- rhombohedral AgBiSe2 (R-3m): HSEsol computed smallest direct gap 1.230 eV
- cubic Na2S, at 2 GPa: GW (G0W0@PBE) computed smallest direct gap 4.475 eV
- K2S (Fm-3m), at 4 GPa: PBE+D3 computed smallest direct gap 3.247 eV
- BeZnS2 (R3m), +0.5% uniaxial strain along [0001]: GLLB-SC computed smallest direct gap 5.077 eV
- ordered CdS0.5Te0.5 (P-4m2): HSE06@PBE computed smallest direct gap 1.236 eV
- ordered AlAs0.5Sb0.5 (P-4m2): GW (G0W0@PBE) computed smallest direct gap 1.390 eV
- B4 MgSe, at 1.5 GPa: HSE06@PBE computed smallest direct gap 3.696 eV; vs expt.: MgSe (zincblende, F-43m) at ambient pressure: band gap = 4.0 eV
- ordered AlP0.5Sb0.5 (P3m1): LDA computed smallest direct gap 0.185 eV
- MgBe2N2 (P-3m1), -1% uniaxial strain along [0001]: GW (G0W0@PBE) computed smallest direct gap 6.925 eV
- KLiTe (P4/nmm): PBEsol computed smallest direct gap 2.490 eV
- Ca3NSb (Pm-3m): RPBE computed smallest direct gap 0.515 eV
- ordered Ga0.5Al0.5N (R3m), +1% uniaxial strain along [1-100], other dimensions held: HSE06@PBE computed smallest direct gap 3.901 eV
- marcasite-type FeSe2 (Pnnm): GW (G0W0@PBE) computed smallest direct gap 0.933 eV
- NaZnAs (P4/nmm): rSCAN computed smallest direct gap 0.917 eV
- ordered Sc0.5Ga0.5N (P3m1): PBE0 computed smallest direct gap 4.250 eV
- BN (P-6m2): PBE0@PBE computed smallest direct gap 6.528 eV; vs expt.: BN (hexagonal (layered), P63/mmc): smallest direct gap = 6.42 eV (film, 300 K, photocurrent excitation spectroscopy)
- wurtzite AlN (P63mc), +2% biaxial strain in the (0001) plane, other dimensions held: GW (G0W0@PBE) computed smallest direct gap 5.311 eV; vs expt.: unstrained AlN (wurtzite, P63mc): band gap = 6.23 eV (direct)
- KLiSe (P4/nmm): PBE0@PBE computed smallest direct gap 4.338 eV
- ZnSiN2 (P3m1), at 3 GPa: HSE06@PBE computed smallest direct gap 2.328 eV
- antifluorite Na2Te: r²SCAN computed smallest direct gap 2.697 eV
- MgBe2P2 (P-3m1): LAK computed smallest direct gap 3.393 eV
- matlockite-type SrFCl (P4/nmm): LDA computed smallest direct gap 5.553 eV
- cubic BAs (F-43m), +1.5% uniaxial strain along [111]: PBEsol computed smallest direct gap 3.000 eV; vs expt.: unstrained BAs (zinc blende, F-43m): smallest direct gap = 4.12 eV (300 K, spectroscopic ellipsometry)
- sphalerite ZnSe, +2% uniaxial strain along [001]: HSE06@PBE computed smallest direct gap 2.305 eV; vs expt.: unstrained ZnSe (cubic, F-43m): band gap = 2.67 eV (300 K)